Simulation summary

LaYAl2In2 in P-3m1, No. 164, in the LaYZn2In2 lattice | GGA-PBEsol | resistivity times mean free path, ρλ (along c): 12.92 10⁻¹⁶ Ω m²
TaAgInSn in Pmmm, No. 47 | PET-OMAD-S (machine-learned potential) | shear modulus (Hill average): 31.59 GPa | Young's modulus (Hill average): 86.71 GPa | Poisson's ratio (Hill average): 0.373 | longitudinal speed of sound in a polycrystal: 3.708 km/s | transverse speed of sound in a polycrystal: 1.671 km/s | elastic Debye temperature: 209.6 K
Zr4PdAu in P4/mmm, No. 123 | HISS | theoretical band gap: 0.00 eV
altaite (lead telluride), +2.4% strain applied along the [111] axis | SG4 (remark: without LO-TO splitting) | top optical phonon: 53 cm-1; vs experiment: unstrained PbTe (Fm-3m): highest zone-centre phonon 31.69 cm⁻¹ (300 K, zone-centre TO phonon)
BiRhCl6 in C2, No. 5 | r²SCAN+D3(BJ) (remark: without LO-TO splitting) | top optical phonon: 311 cm-1
NaLi2BiBr6 in R-3, No. 148, under biaxial strain of +0.75% in the (0001) plane | HSE | theoretical smallest direct gap: 4.309 eV
K2BaSrSb2 in P-4m2 | GGA-PBEsol | lowest optical phonon at the zone centre (negative if imaginary): 64.09 cm⁻¹
hexagonal zirconium monoxide | r²SCAN | energy of formation: -2.91 eV/atom